Calculated properties

DFT-LDA run on Ta3VO8 (P2/m) finished: net magnetic moment μ = 0.2 μ_B/atom
DFT (PBE) run on SbInNi2O6 (R3), +2% biaxial strain in the (0001) plane finished: net magnetic moment μ = 0.0 μ_B/atom
BLYP run on MnFePtCo5 (Pmmm), -1.2% uniaxial strain along [001] finished: net magnetic moment μ = 1.5 μ_B/atom
DFT-LDA run on MnFe (P4/nmm), +1.5% biaxial strain in the (001) plane finished: net magnetic moment μ = 1.4 μ_B/atom
DFT (PBEsol) run on Cr2Te3 (R-3) finished: net magnetic moment μ = 1.2 μ_B/atom [observed: CrTe1.5 (alloy, P-31c): saturation moment per atom = 0.72 μB (5 K, magnetisation isotherm)]
DFT (r2SCAN) run on MnGaB3O7 (Cmme) finished: net magnetic moment μ = 0.0 μ_B/atom
DFT (PBE) run on CrTaTe4 (Cmmm) finished: net magnetic moment μ = 0.5 μ_B/atom
PBE+U run on RbMnVF6 (Imma) finished: net magnetic moment μ = 0.0 μ_B/atom
hybrid DFT (HSE06) run on Si2CrMo2N5 (R3m) (remark: not the ground state) finished: net magnetic moment μ = 0.3 μ_B/atom
DFT (PBEsol) run on ferrous chloride (FeCl2) (Pnn2) finished: net magnetic moment μ = 0.0 μ_B/atom [observed: FeCl2 (R-3m): saturation moment per atom = 1.467 μB (single crystal, in a saturating field, 4.2 K, saturation magnetisation above the metamagnetic transition)]
DFT-LDA run on TiReFeNi (P4mm) (remark: doubtful) finished: net magnetic moment μ = 0.2 μ_B/atom
PBE+U run on Na2NiCr3O8 (R-3m) finished: net magnetic moment μ = 0.6 μ_B/atom
SCAN run on Ag2CoSnS4 (Fmm2) finished: net magnetic moment μ = 0.0 μ_B/atom
DFT (PBE) run on CoPt3AgCd3 (P4mm) finished: net magnetic moment μ = 0.2 μ_B/atom
DFT (PBEsol) run on CsCl-type CoSi (Pm-3m) finished: net magnetic moment μ = 0.2 μ_B/atom
r2SCAN+D3(BJ) run on Nb4VSe8 (P63/mmc), at 2 GPa finished: net magnetic moment μ = 0.1 μ_B/atom
DFT (PBE) run on VMnN (I41md), +4.5% uniaxial strain along [100], other dimensions held (remark: doubtful) finished: net magnetic moment μ = 0.3 μ_B/atom
LDA+U run on CrVO4-type iron phosphate, spins alternating (001) planes finished: net magnetic moment μ = 0.0 μ_B/atom
MS2 run on Mn2Al2PbGe (P4mm) finished: net magnetic moment μ = 0.6 μ_B/atom
PBE+D3(BJ) run on TiMoS2Te2 (P-6m2) finished: net magnetic moment μ = 0.0 μ_B/atom
hybrid DFT (HSE06) run on TiBiFe2O6 (R3), at 1.5 GPa (remark: not the ground state) finished: net magnetic moment μ = 0.9 μ_B/atom
DFT (PBE) run on BaCaCr2O6 (P4/mmm), -3% biaxial strain in the (001) plane, other dimensions held (remark: not the ground state; doubtful) finished: net magnetic moment μ = 0.4 μ_B/atom
DFT (PBEsol) run on Co4HfZrNi4 (Cmmm), on the lattice of Co4HfZrSi4 finished: net magnetic moment μ = 0.6 μ_B/atom
rev-vdW-DF2 run on SbMnO3 (I4mm) finished: net magnetic moment μ = 0.0 μ_B/atom